DFT results

Q: What does LDA give for Nb2ReSe4Te2 (P3m1)?
A: The calculated energy band gap is 0.00 eV.

Task: estimate the PBEsol result for the scandium indium sulfide ScInS2 (P63/mmc) (+0.5% (10-10) biaxial strain).
Answer: average volume per atom 21.5 Å³ per atom

Q: What does HSE06 give for CsNa2AsO4 (I-42m) (remark: doubtful)?
A: The direction-averaged hole mass mh (harmonic mean) is 1.871 m0.

Q: What does PBEsol give for SrCaZrVO6 (F-43m)?
A: The formation energy per atom is -3.05 eV per atom.

Q: What does r²SCAN+D3(BJ)-ATM+SOC give for C12H24N2Te2 (P-1)?
A: The me* is 2.80 m0.

Task: estimate the r²SCAN+D3(BJ) result for AgIn4 intermetallic (R-3m).
Answer: formation energy per atom 0.03 eV per atom

Q: What does LDA give for LiTaIrAl intermetallic (F-43m) (remark: without LO-TO splitting)?
A: The ω_max(Γ) is 473 cm-1.

Q: What does SevenNet-0 (machine-learned potential) give for UAl3 (Pm-3m) (+1.5% uniaxial strain along [001]) (remark: not the ground state)?
A: The total energy per atom referenced to zero strain is 1.055 meV/atom and the longitudinal stress in uniaxial tension (+) or compression (−) is 1.177 GPa.

Task: estimate the B3PW91 result for GdSF (P4/nmm).
Answer: largest on-site spin moment 6.850 μB

Q: What does MACE-MPA-0 (machine-learned potential) give for NdCu2BiO2Se2 (P4mm)?
A: The G_Hill is 29.03 GPa, the Young's modulus (Voigt–Reuss–Hill average) is 77.45 GPa, the elastic stiffness coefficient c11 is 143.8 GPa, the elastic stiffness coefficient c12 is 52.35 GPa, the elastic stiffness coefficient c13 is 55.37 GPa and the elastic stiffness coefficient c33 is 96.77 GPa.

Q: What does r2SCAN give for the barium lanthanum tantalum oxide Ba2LaTaO6 (R-3) (remark: doubtful)?
A: The me* is 0.86 m0.

Q: What does r2SCAN give for the scandium ruthenium telluride Sc6RuTe2 (P-62m) (uniaxially strained by -2.25% along [1-100], zero transverse strain)?
A: The total energy per atom referenced to zero strain is 2.648 meV/atom and the longitudinal stress in uniaxial tension (+) or compression (−) is -2.419 GPa.

Task: estimate the HSE06 result for RbLi2BrCl2 (Immm) (uniaxially strained by +1.6% along [010], zero transverse strain).
Answer: me* 0.40 m0

Task: estimate the HSE06 result for a 2D sheet of GeBiGaTe4 (remark: doubtful: this k-mesh is coarse for a metal).
Answer: ionization energy 4.95 eV

Task: estimate the LDA result for Co2Ag2CuNi intermetallic (C2/m) (remark: doubtful: it includes the strain energy of another functional's geometry).
Answer: formation energy per atom 0.32 eV per atom

Q: What does r2SCAN give for In7NAs3Bi3 (R3m)?
A: The calculated energy band gap is 0.00 eV.

Q: What does vdW-DF-cx give for AgAlSe2 (R3m)?
A: The average volume per atom is 25.5 Å³ per atom.
As measured, AgAlSe2 (I-42d) has a volume of 23.83 Å³/atom (diffraction).

Task: estimate the AM05 result for the thallium manganese fluoride TlMnF3 (Pm-3m) (uniaxial [001] strain of -1%).
Answer: magnetic moment 0.00 μB/atom

Task: estimate the PBEsol result for In7N3As3Sb (Imm2).
Answer: calculated energy band gap 0.00 eV

Q: What does MVS give for ordered CrSeCl0.5I0.5 (Pmm2)?
A: The magnetic moment is 1.00 μB/atom.

Task: estimate the mBEEF result for the gadolinium telluride GdTe2 (P4/nmm) (uniaxial [001] strain of +2%) (remark: doubtful).
Answer: density of states within about 0.2 eV of the Fermi energy 0.217 states/eV per atom

Task: estimate the HSE06 result for Pd7Al3 intermetallic (C2/m).
Answer: formation energy per atom -0.94 eV per atom

Q: What does BEEF-vdW give for Ir3Co13 (Cmm2)?
A: The calculated energy band gap is 0.00 eV.

Task: estimate the SevenNet-l3i5 (machine-learned potential) result for LaIrInGa4 intermetallic (P4/mmm).
Answer: formation energy per atom -0.54 eV per atom